Task: estimate the DFT-PBEsol result for Li2NbOsS6 in R-3.
Answer: density of states within about 0.2 eV of the Fermi energy 0.708 states/eV per atom

Task: estimate the PBEsol+U result for a sheet of CrSBr (+1.2% uniaxial strain in its plane, at right angles to a shortest lattice vector).
Answer: largest on-site spin moment 3.047 μB

Q: What does PBE+D3(BJ) give for Ga4TeSe3 in P3m1 (at 2 GPa)?
A: The m_e* is 0.31 m_0.

Q: What does vdW-DF2 give for VPtSe2Te2 in P2/m?
A: The density of states within about 0.2 eV of the Fermi energy is 0.593 states/eV per atom, the spin polarisation near the Fermi level is 39.72 % and the largest on-site spin moment is 1.674 μB.

Task: estimate the PBE+D3(BJ) result for Zr2SSe3 in P3m1.
Answer: calculated density 5.277 g/cm3, avg. NN distance r_NN 2.659 Å, cell length a 3.633 Å, c 24.86 Å and average distance from the Zr site to its 6 nearest neighbors 2.672 Å

Q: What does PBE+U give for Hg2VO4 in Fd-3m?
A: The formation energy is -1.34 eV/atom.

Task: estimate the PET-OMAD-S (machine-learned potential) result for Cu2PbGeSe4 in I-4 (-1.5% biaxial strain in the (001) plane).
Answer: atomic volume 24.5 Å³/atom

Task: estimate the DFT-PBE result for zinc blende AlP in F-43m.
Answer: cell length a 5.505 Å, calculated density 2.307 g/cm3, avg. NN distance r_NN 2.384 Å, shortest center-to-vertex distance in the Al coordination polyhedron 2.384 Å and longest Al–neighbour distance in the first coordination sphere 2.384 Å
Experiment gives it a = 5.463 Å (synthesised from stoichiometric elements, X-ray diffraction) and a density of 2.42 g/cm³ (zincblende, 298 K).

Task: estimate the DFT-PBE result for Hf3Si3N8 in R3.
Answer: directionally averaged hole effective mass (harmonic mean) 1.542 m_0

Task: estimate the DFT (LDA) result for In3GaP4 in P-43m (remark: without LO-TO splitting).
Answer: top zone-centre optical mode 334 1/cm

Task: estimate the DFT-PBEsol result for Sr2RuPbO6 in P4/mmm.
Answer: calculated density 6.975 g/cm3, avg. NN distance r_NN 2.159 Å, cell length a 4.084 Å, c 8.271 Å and average distance from the Sr site to its 12 nearest neighbors 2.901 Å

Task: estimate the DFT-r2SCAN result for Si5Ge4Sn in R3m (at 4 GPa).
Answer: relative volume change -4.493 %

Q: What does HSE06@PBE give for Al2PAs in R3m (biaxial ε_∥ = +0.75%, (0001) plane)?
A: The calculated bandgap is 2.15 eV.

Task: estimate the PW91 result for SnGe in P63/mmc (remark: doubtful: it includes the strain energy of another functional's geometry).
Answer: formation energy 0.22 eV/atom

Task: estimate the PET-MAD-S 1.6 (machine-learned potential) result for Al3P2As in Imm2 (biaxial ε_∥ = +0.8%, (001) plane).
Answer: E(ε) − E(0) 0.976 meV atom⁻¹ and average in-plane stress (σ_xx + σ_yy)/2 (tensile > 0) 0.914 GPa

Q: What does DFT-PBE give for rock salt EuO (uniaxial strain ∥ [111]: -1%) (remark: doubtful)?
A: The density of states within about 0.2 eV of the Fermi energy is 0.723 states/eV per atom and the spin polarisation near the Fermi level is 83.53 %.

Task: estimate the DFT-PBEsol result for Co3NiC2 in Pm.
Answer: atomic volume 8.9 Å³/atom

Q: What does HSE06@PBE give for monoclinic ZrO2 ((001) biaxial strain, ε_∥ = -4.5%, ε_⊥ = 0)?
A: The calculated E_g (direct) is 5.881 eV.
As measured, unstrained ZrO2 (monoclinic, P21/c) has a smallest direct gap of 5.3 eV (electron energy loss spectroscopy).

Task: estimate the PBE+D3(BJ) result for Ti2Sn2S7Se in P3m1 (+1.6% axial strain along [1-100] at fixed cross-section) (remark: doubtful: the cells may differ in a second way, such as a distortion that only some of them made, so their differences needn't come from the stated change).
Answer: avg. NN distance r_NN 2.505 Å, shortest center-to-vertex distance in the Ti coordination polyhedron 2.413 Å and longest Ti–neighbour distance in the first coordination sphere 2.603 Å

Q: What does PBE+D4 give for eta2-AlCu in C2/m?
A: The density of states within about 0.2 eV of the Fermi energy is 0.212 states/eV per atom.

Q: What does PET-OMAD-S (machine-learned potential) give for CaWO3 in Pm-3m (remark: without LO-TO splitting)?
A: The top zone-centre optical mode is 703 1/cm.

Q: What does DFT-PBE give for HfTi3Si2Ge2 in Pm (+2% uniaxial strain along [100])?
A: The density of states within about 0.2 eV of the Fermi energy is 0.302 states/eV per atom, the E(ε) − E(0) is 4.662 meV atom⁻¹ and the uniaxial stress (+ tensile, − compressive) is 4.507 GPa.

Q: What does r²SCAN+SOC give for YSc2InN4 in I4/mmm (in the YSc2GaN4 lattice)?
A: The directionally averaged hole effective mass (harmonic mean) is 0.598 m_0.

Task: estimate the DFT (LDA) result for a sheet of SnBiSbTe4 (+1% uniaxial strain in its plane, at right angles to a shortest lattice vector).
Answer: VBM depth below vacuum 5.34 eV

Q: What does DFT-r2SCAN give for PtNiSi2 in Pmc21 (+2.4% uniaxial strain along [010])?
A: The atomic volume is 13.6 Å³/atom.

Q: What does DFT-PBEsol give for MoB2 in P63/mmc (+2.25% axial strain along [1-100] at fixed cross-section)?
A: The density of states within about 0.4 eV of the Fermi energy is 0.283 states/eV per atom, the E(ε) − E(0) is 7.800 meV atom⁻¹ and the uniaxial stress (+ tensile, − compressive) is 12.59 GPa.

Task: estimate the DFT-PBEsol result for ZrSi2N4 in Cc.
Answer: calculated density 4.503 g/cm3, avg. NN distance r_NN 1.765 Å, cell length a 6.208 Å, lattice parameter b 9.652 Å, c 5.710 Å and conventional unit-cell parameter β 118.7 degrees

Task: estimate the PET-OMat-S (machine-learned potential) result for Pb3SnRu2O9 in P4/mmm (+4.5% biaxial strain in the (001) plane).
Answer: E(ε) − E(0) 33.81 meV atom⁻¹ and average in-plane stress (σ_xx + σ_yy)/2 (tensile > 0) 8.184 GPa

Q: What does MACE-MPA-0 (machine-learned potential) give for InAlO3 in Cm?
A: The isotropic shear modulus μ (Hill approximation) is 39.03 GPa, the Hill-averaged Young's modulus is 102.1 GPa, the Hill-averaged Poisson ratio is 0.308, the polycrystalline longitudinal sound velocity is 5.133 km/s, the polycrystalline transverse sound velocity is 2.702 km/s and the θ_D from elastic constants is 395.2 K.

Task: estimate the DFT-PBEsol result for MgZn3S2Se2 in P3m1 (+3% uniaxial strain along [1-100], other dimensions held).
Answer: calculated E_g (direct) 1.351 eV

Q: What does DFT-r2SCAN give for PbSnSbCl in R3m (biaxial ε_∥ = -1%, (0001) plane)?
A: The atomic volume is 31.3 Å³/atom.

Task: estimate the DFT-PBEsol result for WC in P63mc.
Answer: lowest Γ-point phonon frequency excluding acoustic modes (imaginary reported as negative) 18.57 1/cm